Computed values

We ran r2SCAN on Ga$_5$IrReSi (C2/m) and found that its volume is 17.7 Å³ per atom.
When Bi$_4$Ba$_6$O (P4/mnc) is calculated with r2SCAN+rVV10, the volume is 38.9 Å³ per atom.
When AlGaCu$_2$Te$_4$ (I$\bar{4}$) is calculated with r2SCAN+rVV10, the volume is 27.0 Å³ per atom.
We ran r2SCAN on CuTbSi (P6$_3$/mmc) and found that its volume is 18.7 Å³ per atom.
When Sn$_2$CaBa (Pmmn) is calculated with r2SCAN, the volume is 35.0 Å³ per atom.
When Ga$_3$AgTe$_5$ (P2$_1$3) is calculated with r2SCAN+rVV10, the volume is 30.9 Å³ per atom.
When Li$_2$Cs$_3$GeAsP$_2$ (C2/m) is calculated with rev-vdW-DF2, the volume is 27.8 Å³ per atom.
When Cd8Zn24OTe31 (R3m) is calculated with r2SCAN, the volume is 29.4 Å³ per atom.
We ran r2SCAN on BiTi$_2$N (Pmmn) and found that its volume is 17.4 Å³ per atom.
We ran r2SCAN on Y11Ni60C6 (Im-3m) and found that its volume is 12.3 Å³ per atom.
When FeAs$_2$O$_4$ (P4$_2$/mbc) is calculated with r2SCAN+U+rVV10, the volume is 14.3 Å³ per atom.
When TaPb$_2$F$_9$ (P2$_1$3) is calculated with r2SCAN+rVV10, the volume is 18.8 Å³ per atom.
We ran r2SCAN+rVV10 on CdHg$_5$Te$_2$S$_4$ (C2) and found that its volume is 28.1 Å³ per atom.
We ran r2SCAN on Pt$_{23}$Ti$_3$Mg$_2$ (P4mm) and found that its volume is 15.1 Å³ per atom.
We ran r2SCAN+rVV10 on MoGaAl (Amm2) and found that its volume is 14.9 Å³ per atom.
We ran r2SCAN on Be$_2$CaN$_2$ (I4/mcm) (ISPIN = 1) and found that its volume is 10.7 Å³ per atom.
We ran r2SCAN+rVV10 on Sc$_2$MgTe$_4$ (Pnma) and found that its volume is 30.6 Å³ per atom.
When Ra3Mo2O9 (Cm) is calculated with r2SCAN+U, the volume is 15.6 Å³ per atom.
We ran r2SCAN on AlTaLi$_2$ (P4mm) and found that its volume is 16.6 Å³ per atom.
When HgLi$_2$SiTe$_4$ (I$\bar{4}$2m) is calculated with r2SCAN+rVV10, the volume is 30.0 Å³ per atom.
When Cs6Li5AlAs2Te2Se2 (Ibam) is calculated with r2SCAN+rVV10, the volume is 30.4 Å³ per atom.
We ran r2SCAN on NaSr$_6$O$_8$ (P2$_1$/m) and found that its volume is 16.4 Å³ per atom.
When LiRbO$_2$ (P2$_1$/m) is calculated with r2SCAN, the volume is 15.1 Å³ per atom.
We ran r2SCAN+rVV10 on Nb$_2$Cu$_2$Se$_3$S (P2$_1$/m) and found that its volume is 19.6 Å³ per atom.
We ran HSE06 on NbCsTeO$_6$ (P312) and found that its volume is 18.3 Å³ per atom.
We ran r2SCAN+rVV10 on Cs2SnSe3 (C2/m) and found that its volume is 39.4 Å³ per atom. Experimentally, it has a volume of 41.20 Å³/atom (diffraction).
We ran r2SCAN+rVV10 on Rh2Pd6ZnIn7 (Fd-3m) and found that its volume is 16.6 Å³ per atom.
We ran r2SCAN+rVV10 on RbClO4 (P-3m1) and found that its volume is 19.9 Å³ per atom. In the lab, RbClO4 (Pnma) shows a volume of 16.82 Å³/atom (diffraction).
When SnCa$_2$SrTe$_4$ (Cm) is calculated with r2SCAN, the volume is 34.2 Å³ per atom.
We ran r2SCAN on AgIr$_2$P$_2$Br (I4/mmm) and found that its volume is 19.9 Å³ per atom.
When Ga$_{26}$NbTi$_9$KO$_5$ (I4mm) is calculated with r2SCAN, the volume is 14.8 Å³ per atom.
We ran r2SCAN on Pb$_3$Hf$_6$C$_4$ (P$\bar{6}$m2) and found that its volume is 17.6 Å³ per atom.